{"formula": "InAl5N5Sb", "sg": "P3m1, No. 156", "xc": "mBEEF", "remark": "doubtful: it includes the strain energy of another functional's geometry", "ΔHf [eV atom⁻¹]": -1.26}
{"formula": "Rb2Sn2AsBi", "sg": "P3m1, No. 156", "xc": "HSE06", "average volume per atom [Å3/atom]": 37.4}
{"formula": "Ba2ScTaO6", "sg": "P4/mmm, No. 123", "xc": "r2SCAN", "calculated electronic band gap [eV]": 1.46, "expt.": "Ba2ScTaO6 (Fm-3m): band gap = 4.66 eV (powder, diffuse reflectance)"}
{"formula": "Ca8Pd", "sg": "Fm-3m, No. 225", "xc": "HISS", "Hill-averaged shear modulus GH [GPa]": 10.33, "Hill-averaged Young's modulus [GPa]": 26.15, "second-order elastic constant C11 [GPa]": 27.07, "second-order elastic constant C12 [GPa]": 14.36, "second-order elastic constant C44 [GPa]": 14.30}
{"formula": "Cs2NpCl6", "sg": "Fm-3m, No. 225", "xc": "r2SCAN", "remark": "doubtful; without LO-TO splitting", "maximum zone-center phonon frequency (no LO-TO splitting) [cm^-1]": 279}
{"formula": "HgCd6S7", "sg": "R3m, No. 160", "xc": "PET-OMat-S (machine-learned potential)", "frequency of the lowest Γ-point optical mode (negative values denote imaginary frequencies) [cm^-1]": 20.73}
{"formula": "Sb2Al2NAs3", "sg": "P-4m2", "xc": "HSE06", "calculated electronic band gap [eV]": 0.00}
{"formula": "C2N2O6S2", "sg": "C2/c, No. 15", "case": "at p = 1.5 GPa", "xc": "LDA", "remark": "doubtful", "hole conductivity effective mass (directional harmonic mean) [m0]": 6.786}
{"formula": "TiZnIn2", "sg": "P4/mmm, No. 123", "xc": "r2SCAN", "remark": "without LO-TO splitting", "maximum zone-center phonon frequency (no LO-TO splitting) [cm^-1]": 239}
{"formula": "As2O3 (arsenic trioxide)", "sg": "P-421c, No. 114", "xc": "vdW-DF-cx", "calculated smallest direct gap [eV]": 3.043, "expt.": "As2O3 (monoclinic, P21/c): band gap = 4.0 eV"}
{"formula": "ZnInGaO4", "sg": "Imma", "xc": "evGW0@r²SCAN", "calculated electronic band gap [eV]": 3.59, "expt.": "ZnInGaO4 (phase not stated): band gap = 3.4 eV"}
{"formula": "Nb6MoMn", "sg": "Fmmm", "xc": "TASK", "electronic density of states near the Fermi level (within about 0.4 eV) [states/eV per atom]": 0.799}